Q: What does DFT-PBEsol give for orthorhombic ZnAl2O4 (zinc aluminate) (Cmcm, No. 63)?
A: The mean atomic volume is 8.7 Å³ per atom.
In the lab, ZnAl2O4 (Fd-3m) shows a volume of 9.44 Å³/atom (diffraction).

Q: What does PBE+D3(BJ) give for a 2D form of trigonal ordered In0.5Ga0.5Se (P3m1, No. 156) (2 layers) (remark: doubtful)?
A: The electron affinity is 4.67 eV.